Simulation summary

compound & symmetry & case & functional & remark & calculated smallest direct gap [eV] & experimental value \\
\hline
Zr2TiSe6 & P-31m & - & HSE06+D3 & - & 1.346 & - \\
KScSe2 & P-3m1 & - & DFT-r2SCAN & - & 2.187 & - \\
B$_{3}$PAsSb & #8 & (010) surface plane, 8.5 Å slab & DFT-HSE06 & - & 1.469 & - \\
Pb2HgO2Cl2 & C2/m & (110) surface, 3.7 Å film & HSE03 & - & 4.065 & - \\
CuI & #164 & freestanding sheet, number of layers: 1 & DFT (LDA) & - & 1.917 & bulk CuI (F-43m): band gap 2.95 eV (298 K) \\
PbF$_{3}$ & - & (001)-oriented film, ~9 Å thick, outermost F replaced by Br & DFT-HSE06 & - & 3.362 & - \\
MoTiS$_{4}$ & #8 & freestanding sheet, number of layers: 1 & rev-vdW-DF2 & - & 0.166 & - \\
BiCsSTe & #160 & (11$\bar{2}$0) surface plane, 10.9 Å slab & HLE17 & - & 1.587 & - \\
Al2CS & I-42d & (110) surface, 5.3 Å film & DFT-HSE06 & - & 1.743 & - \\
SnCsSe$_{3}$ & #2 & (100) surface plane, 5.9 Å slab & DFT-r2SCAN & - & 1.851 & - \\
In$_{2}$O$_{3}$ & #148 & (11$\bar{2}$0) surface plane, 8.3 Å slab & DFT-HSE06 & - & 2.446 & bulk In2O3 (cubic, Ia-3): band gap 2.8 eV (direct) \\
ZnInScSe$_{3}$ & #11 & (010) surface plane, 3.9 Å slab & DFT-PBEsol & - & 1.948 & - \\
MgS & #136 & - & HSE12 & - & 4.844 & - \\
AlInTe$_{3}$ & #14 & (010) surface plane, 12.2 Å slab & HSE03 & - & 1.407 & - \\
stannite CdCu$_{2}$GeS$_{4}$ & - & (100) surface plane, 5.5 Å slab & DFT-HSE06 & - & 1.700 & bulk CdCu2GeS4 (orthorhombic wurtzite-like, Pmn21): band gap 2.05 eV (quoted from earlier experiment) \\
MgHfNi2Bi2 & I-42d & (110) surface, 4.4 Å film & HISS & - & 0.573 & - \\
TlHgCl3 & Pnma & (010) surface, 4.3 Å film & HISS & - & 4.756 & bulk TlHgCl3 (Pnma): band gap 2.74 eV (single crystal, 292 K, optical absorption edge) \\
α-cristobalite SiO2 & P41212 & - & DFT-HSE06 & - & 7.424 & SiO2 (P42/mnm): optical gap 8.75 eV (single crystal, 290 K, optical absorption threshold) \\
wolframite-type NbScO$_{4}$ & - & (110) surface plane, 3.7 Å slab & DFT-HSE06 & - & 5.008 & bulk NbScO4 (monoclinic wolframite-type, P2/c): band gap 4.8 eV (powder, UV-vis diffuse reflectance) \\
RuSbAs & #14 & (010) surface plane, 6.4 Å slab & DFT-PBEsol & doubtful: the gap is so narrow that the bands may be crossed or inverted & 0.179 & - \\
GaZn$_{2}$NO$_{2}$ & #36 & (100) surface plane, 9.6 Å slab & HISS & - & 3.692 & - \\
IrNaS$_{2}$ & #164 & (11$\bar{2}$0) surface plane, 9.1 Å slab & HISS & - & 1.728 & - \\
Re₂SSe₂Te & P1̄, No. 2 & two-dimensional crystal, 2-layer slab & vdW-DF3-opt2 & - & 1.300 & - \\
HfTe & #187 & (11$\bar{2}$0) surface plane, 7.4 Å slab & WC+SOC & doubtful: the gap is so narrow that the bands may be crossed or inverted & 0.119 & - \\
InAlSe2 & P-1 & (110) surface, 14.1 Å film & HISS & - & 1.828 & - \\
NbSe$_{2}$I$_{2}$ & #12 & - & r2SCAN+rVV10 & - & 1.269 & - \\
SnCs$_{2}$Cl$_{4}$Br$_{2}$ & #139 & (100) surface plane, 11.3 Å slab & HSEsol & - & 3.558 & - \\
ordered Zr$_{0.5}$Ti$_{0.5}$O$_{2}$ & #113 & (100) surface plane, 7.1 Å slab & DFT-HSE06 & - & 4.322 & bulk Zr0.5Ti0.5O2 (alloy, Pbcn): band gap 3.65 eV (diffuse reflectance at room temperature) \\
NaO & P63/mmc & (11-20) surface, 7.4 Å film & HISS & - & 3.619 & - \\
Cd4HgTe5 & Cm & (010) surface, 9.2 Å film & DFT-HSE06 & - & 1.951 & bulk Cd4HgTe5 (alloy, F-43m): band gap 1.05 eV (300 K, optical transmission) \\
KAs & #19 & (001) surface plane, 11.5 Å slab & HISS & - & 1.482 & - \\
NaKPH & #156 & (11$\bar{2}$0) surface plane, 12.4 Å slab & HISS & - & 1.805 & - \\